DFT results

YKS<sub>2</sub> (R-3m, no. 166) by DFT-PBEsol → bulk modulus 47 GPa
ordered In<sub>0.5</sub>Ga<sub>0.5</sub>Sb (P4/mmm, no. 123) by DFT-PBEsol → bulk modulus 60 GPa
rock salt ScAs by DFT-PBEsol → bulk modulus 93 GPa
calcite-type CdCO<sub>3</sub> by DFT-PBEsol → bulk modulus 103 GPa [observed: bulk modulus = 97 GPa]
rock-salt ZrN (Fm-3m) by DFT-PBEsol → bulk modulus 270 GPa [observed: bulk modulus = 248 GPa]
TlMgLi<sub>2</sub> (Fm-3m, no. 225) by DFT-PBEsol → bulk modulus 30 GPa
PdLi<sub>2</sub>Sb (F-43m, no. 216) by DFT (LDA) → bulk modulus 83 GPa
AlB2-type TaB<sub>2</sub> by DFT-PBEsol → bulk modulus 320 GPa [observed: bulk modulus = 336.3 GPa (AlB2-type hexagonal, powder, equation of state from high-pressure X-ray diffraction)]
PdS (P42/mmc) by DFT-PBEsol → bulk modulus 115 GPa
Ru<sub>2</sub>Nb<sub>4</sub>CN (P-3m1, no. 164) by DFT-r2SCAN → bulk modulus 255 GPa
C15 Laves phase BaPd2 (Fd-3m) by DFT-PBEsol → bulk modulus 90 GPa
AlAg (R-3m, no. 166) by PET-OMAD-S (machine-learned potential) → bulk modulus 97 GPa
half-Heusler SnNiHf (F-43m, no. 216) by DFT-PBEsol → bulk modulus 139 GPa
TaNbC (P3m1) by MACE-MPA-0 (machine-learned potential) → bulk modulus 259 GPa
AlBNAs (R3m), -2% biaxial strain in the (0001) plane by DFT-PBEsol → bulk modulus 173 GPa
zinc-blende GaSb (F-43m) by DFT-PBEsol → bulk modulus 52 GPa [observed: bulk modulus = 56.1 GPa (4-coordinated)]